Computed values

Within optB88-vdW, 1T-HfSe2 (P-3m1, no. 164) ((0001) biaxial strain, ε = -1.5%) is found to have a computed bandgap of 0.26 eV. Experiment gives unstrained HfSe2 (P-3m1) a band gap of 1.1 eV.
MgY2NiCd (Cmmm, no. 65) (cell parameters taken from MgY2NiCu) was studied in optB86b-vdW, where its computed bandgap equals 0.00 eV.
GeSiCSn (Pmm2, no. 25) was studied in revPBE, where its computed bandgap equals 0.00 eV.
Within PBEsol, Cu2Mn2AsSb (P4mm) (+1.2% uniaxial strain along [001]) (remark: not the ground state) is found to have a computed bandgap of 0.00 eV.
Within PBEsol, TiSiC2 (P63mc, no. 186) ((0001)-plane biaxial strain: +3%, cell clamped out of plane) is found to have a computed bandgap of 1.22 eV.
Within PBEsol, TaSi3C2Ge2 (P3m1, no. 156) (15 GPa) is found to have a computed bandgap of 0.00 eV.
Within HSE06@PBE, antifluorite Na2Se is found to have a computed bandgap of 2.96 eV.
Be2Mn (P63/mmc, no. 194) ((0001) biaxial strain, ε = -0.8%) was studied in PBEsol, where its computed bandgap equals 0.00 eV.
Within PBE0, Sn2ZrTiO6 (R3m, no. 160) is found to have a computed bandgap of 3.89 eV.
Within LAK, CsRbSn2Br6 (P4/mmm) is found to have a computed bandgap of 1.06 eV.
BaSrRu2O6 (Amm2, no. 38) ((001) biaxial strain, ε = -2.4%) was studied in PBE, where its computed bandgap equals 0.00 eV.
FeCoPd2 (Cmmm, no. 65) was studied in LDA, where its computed bandgap equals 0.00 eV.
Within PBE, CaCrCl5 (C2/c, no. 15) (treated as non-magnetic) is found to have a computed bandgap of 0.00 eV.
ordered W0.75Mo0.25O3 (Pmm2, no. 25) was studied in HSE06, where its computed bandgap equals 1.46 eV.
ordered MoS0.5Se1.5 (P3m1, no. 156) ((0001) biaxial strain, ε = +1.5%) was studied in GW (G0W0 from PBE), where its computed bandgap equals 0.94 eV.
Within PBE, PtNiGeSi (Pm, no. 6) ((010) biaxial strain, ε = -0.5%) is found to have a computed bandgap of 0.00 eV.
InScO2 (P63/mmc) was studied in HSE06, where its computed bandgap equals 0.00 eV.
PbZnSSe (Pmm2, no. 25) was studied in LDA, where its computed bandgap equals 0.22 eV.
Ge2NF (Aem2, no. 39) (3 GPa) was studied in PBE0@PBE, where its computed bandgap equals 1.59 eV.
Within LDA, ordered In0.5Al0.5P (Pmc21, no. 26) is found to have a computed bandgap of 1.36 eV. In the lab, In0.5Al0.5P (alloy, F-43m) shows a smallest direct gap of 2.69 eV (film, 5 K).
LaLuO3 (P21/m, no. 11) was studied in HSE06@PBE, where its computed bandgap equals 5.88 eV. Experimentally, LaLuO3 (perovskite, Pnma) has an optical gap of 5.6 eV.
Within LDA (VWN), CeAg2Ge2 (I4/mmm, no. 139) is found to have a computed bandgap of 0.00 eV. In the lab, it shows a band gap of 0 eV (metallic, no gap).
Within PBEsol, ordered Cd0.2Zn0.8Te (R3m, no. 160) is found to have a computed bandgap of 0.89 eV.
ordered Ga0.4Al0.6As (I-4m2, no. 119) ((001) biaxial strain, ε = +1.6%) was studied in HSEsol, where its computed bandgap equals 1.47 eV.
Li2TaNbO6 (R-3, no. 148) was studied in LDA, where its computed bandgap equals 2.81 eV.
PtTe (P63/mmc, no. 194) was studied in PBEsol, where its computed bandgap equals 0.00 eV. Experimentally, PtTe (orthorhombic) has a band gap of 0 eV (a metal, no gap).
Sn3SSeTe (P3m1, no. 156) (cell parameters taken from Pb3SSeTe) was studied in GLLB-SC, where its computed bandgap equals 0.35 eV.
Within GW (G0W0 from PBEsol), GaAlN2 (P3m1) (-1% biaxial strain in the (0001) plane) is found to have a computed bandgap of 4.36 eV.
Within optB88-vdW, TiNbC2 (P4/mmm, no. 123) ((001) biaxial strain, ε = +4.5%) is found to have a computed bandgap of 0.00 eV.
Within PBE, Ga4S3Te3 (C2/m) (on the lattice of Sb4S3Te3) is found to have a computed bandgap of 0.00 eV.
Within HSE06, GaAlNP (P3m1, no. 156) ((0001) biaxial strain, ε = +0.8%) is found to have a computed bandgap of 0.00 eV.
Within PBE, CdZnGeO4 (Pmma) is found to have a computed bandgap of 0.65 eV.